DFT results

BaIn2P2 (space group P63/mmc) by RPBE -> elastic constant C44 25.75 GPa, Poisson's ratio (Hill average) 0.227, longitudinal speed of sound in a polycrystal 4.113 km/s, transverse speed of sound in a polycrystal 2.446 km/s, elastic Debye temperature 259.7 K
tellurium-I by PET-OMat-S+D3(BJ) (machine-learned potential) -> elastic constant C44 37.35 GPa, Poisson's ratio (Hill average) 0.327, longitudinal speed of sound in a polycrystal 2.846 km/s, transverse speed of sound in a polycrystal 1.443 km/s, elastic Debye temperature 150.5 K [expt.: C44 31 GPa, Poisson's ratio 0.33 (hexagonal), longitudinal speed of sound 2610 m/s (hexagonal, 293 K), transverse speed of sound 1.41 km/s (polycrystal, 98% dense, ultrasonic pulse-echo), Debye temperature 152 K (compiled low-temperature limit)]
trigonal Cs4BiTaBr12 (space group P-3m1) by PET-MAD-S 1.6+D3(BJ) (machine-learned potential) -> elastic constant C44 5.75 GPa
cubic niobium mononitride (NbN) (space group Fm-3m), same cell size and shape as ZrN by vdW-DF-cx -> elastic constant C44 67.74 GPa, Poisson's ratio (Hill average) 0.288, longitudinal speed of sound in a polycrystal 6.609 km/s, transverse speed of sound in a polycrystal 3.604 km/s, elastic Debye temperature 523.7 K [expt.: unstrained NbN (Fm-3m): C44 117 GPa (295 K, neutron scattering), Poisson's ratio 0.26 (sound velocity), Debye temperature 363 K (calorimetric, heat capacity); unstrained NbN (hexagonal epsilon-NbN, P63/mmc): longitudinal speed of sound 8.77 km/s (ceramic, 300 K, ultrasonic interferometry), transverse speed of sound 4.91 km/s (ceramic, 300 K, ultrasonic interferometry)]
tetragonal Ga2InPAs2 (space group I-4m2) by PET-OMat-S (machine-learned potential) -> elastic constant C44 43.47 GPa
rhombohedral La2NiZnSe6 (space group R-3) by PET-OMAD-S (machine-learned potential) -> elastic constant C44 15.12 GPa, Poisson's ratio (Hill average) 0.377, longitudinal speed of sound in a polycrystal 3.698 km/s, transverse speed of sound in a polycrystal 1.646 km/s, elastic Debye temperature 198.1 K
trigonal InGaAlSb3 (space group P3m1) by DFT (PBEsol) (remark: doubtful) -> elastic constant C44 22.35 GPa, Poisson's ratio (Hill average) 0.315, Vickers hardness (empirical estimate) 3.101 GPa, longitudinal speed of sound in a polycrystal 3.831 km/s, transverse speed of sound in a polycrystal 1.992 km/s, elastic Debye temperature 211.6 K
hexagonal Mg2In2O5 (space group P63/mmc) by MACE-MPA-0 (machine-learned potential) -> elastic constant C44 45.80 GPa, Poisson's ratio (Hill average) 0.346, longitudinal speed of sound in a polycrystal 6.013 km/s, transverse speed of sound in a polycrystal 2.914 km/s, elastic Debye temperature 410.4 K
ZrTaW2Mo4 (space group R-3m) by EAM (force field) -> elastic constant C44 100.7 GPa
InGa3S4 (space group P3m1) by PET-MAD-S 1.6+D3(BJ) (machine-learned potential) -> elastic constant C44 11.12 GPa, Poisson's ratio (Hill average) 0.259
BaCaPd4P4 (space group I4/mmm) by PET-OMAD-S (machine-learned potential) -> elastic constant C44 36.23 GPa, Poisson's ratio (Hill average) 0.315, longitudinal speed of sound in a polycrystal 4.940 km/s, transverse speed of sound in a polycrystal 2.566 km/s, elastic Debye temperature 328.8 K
hexagonal Ti4InAlC2 (space group P-6m2) by MACE-MPA-0 (machine-learned potential) -> elastic constant C44 78.76 GPa